Simulation summary

SnPb4STe4 [No. 160]; LDA (remark: doubtful); average electron effective mass 0.11 m0
BN, sheet, +1.5% biaxial strain in its plane; PBE; electron affinity χ 1.33 eV
Cd2SSe [P63mc]; r2SCAN; mean atomic volume 27.0 Å³/atom
Ni2Pb3O8 [No. 5]; PBE+U; mean atomic volume 13.1 Å³/atom
palladium (Pd) [No. 225]; SevenNet-l3i5 (machine-learned potential); speed of sound (longitudinal, polycrystalline) 4.554 km s⁻¹; vt (polycrystal) 2.156 km s⁻¹; Debye temperature derived from elastic moduli 289.9 K [measured: longitudinal speed of sound = 4540 m/s (fcc, 293 K), transverse speed of sound = 1900 m/s (fcc), Debye temperature = 275 K]
CuInW2O8 [No. 3], uniaxial strain ε = -2% along [001]; PET-OMAD-S+D3(BJ) (machine-learned potential); mean atomic volume 11.3 Å³/atom [measured: unstrained CuInW2O8 (C2/c): volume = 11.68 Å³/atom (diffraction)]
TiW2Si2C5 [No. 160]; PBE; formation energy from the elements 0.09 eV atom⁻¹
Li4CoZnIn2 [No. 160], (10-10)-plane biaxial strain: -0.8%; PBEsol; density of states N(E) averaged over approximately EF ± 0.2 eV 0.445 states/eV per atom; strain energy per atom 0.674 meV/atom; mean in-plane stress (negative in compression) -0.944 GPa
In3Ga3AsSb5 [No. 8]; PBE; average As-site bond length (4 nearest neighbors) 2.655 Å
RbKTe3 [Cmc21]; r2SCAN; calculated Eg^dir 0.886 eV
cubic perovskite BaMoO3; MACE-MPA-0 (machine-learned potential); mean atomic volume 14.3 Å³/atom
Ga4PBiSb2 [No. 82]; PET-OMat-S (machine-learned potential) (remark: without LO-TO splitting); highest optical phonon frequency at Γ 306 cm⁻¹
LaLuAl2O6 [I-42m]; r2SCAN+D3(BJ) (remark: doubtful: it includes the strain energy of another functional's geometry); formation energy from the elements -3.67 eV atom⁻¹
ordered Al0.25Ga0.75P [No. 215], (001)-plane biaxial strain: -1.2%; PBEsol (remark: without LO-TO splitting); highest optical phonon frequency at Γ 440 cm⁻¹
BiAsO4 [P21/c]; PBEsol; formation energy from the elements -1.33 eV atom⁻¹ [measured: BiAsO4 (phase not stated): formation enthalpy = -795.21 kJ/mol (298.15 K)]
Hf3CN2 [No. 69]; PBE; mean atomic volume 12.0 Å³/atom
rock-salt zirconium(III) nitride [No. 225], (001)-plane biaxial strain: +1.6%; PET-OMAD-S (machine-learned potential) (remark: without LO-TO splitting); highest optical phonon frequency at Γ 504 cm⁻¹
KCuVN2 [No. 115]; LDA; net magnetic moment μ 0.03 μB per atom
HfWO4 [No. 65], (001)-plane biaxial strain: -0.5%; PBE; density of states N(E) averaged over approximately EF ± 0.2 eV 0.766 states/eV per atom; strain energy per atom 0.605 meV/atom; mean in-plane stress (negative in compression) -1.403 GPa
GaAl6Sb7 [No. 119]; PBEsol; formation energy from the elements -0.11 eV atom⁻¹
chromium ditelluride (CrTe2), sheet; LDA (remark: not the ground state); density of states N(E) averaged over approximately EF ± 0.2 eV 0.630 states/eV per atom; spin polarisation near the Fermi level 71.66 %; maximum site-projected spin moment 2.949 μ_B
ordered W0.5Mo0.5S2, sheet; PBE; electron affinity χ 4.14 eV
LaYSc2O6 [No. 8]; r2SCAN; smallest first-neighbour distance of yttrium 2.216 Å; distance from yttrium to the furthest atom in its first coordination sphere 2.431 Å
ordered Ga0.75Al0.25Sb [No. 156], [1-100]–[11-20] shear strain: +1.5%; r2SCAN; strain energy per atom 0.706 meV/atom; shear stress τ 0.521 GPa
trigonal Te [P3121], -1% biaxial strain in the (0001) plane; PBE; strain energy per atom 0.593 meV/atom; mean in-plane stress (negative in compression) -0.251 GPa
InAl2P3 [No. 156]; PET-OMat-S (machine-learned potential); bulk modulus B 74 GPa
MgSnO2 [P4mm]; rev-vdW-DF2; formation energy from the elements -1.93 eV atom⁻¹
zinc metatitanate (ZnTiO3) [No. 221], same cell size and shape as CdTiO3; r2SCAN (remark: doubtful); density of states N(E) averaged over approximately EF ± 0.2 eV 0.041 states/eV per atom
ScHO2 [No. 36], pressure: 2 GPa; rev-vdW-DF2; mean atomic volume 10.3 Å³/atom
strontium magnesium tungstate (Sr2MgWO6) [No. 127]; r2SCAN (remark: doubtful: it includes the strain energy of another functional's geometry); relative energy E_rel (reference: I4/m ordering) 198.2 meV/atom
BiAsSe2Te, sheet, +1% biaxial strain in its plane; PBE (remark: doubtful); electron affinity χ 5.09 eV
Ba3HfPb2O9 [P4/mmm]; MACE-MPA-0 (machine-learned potential); mean atomic volume 15.9 Å³/atom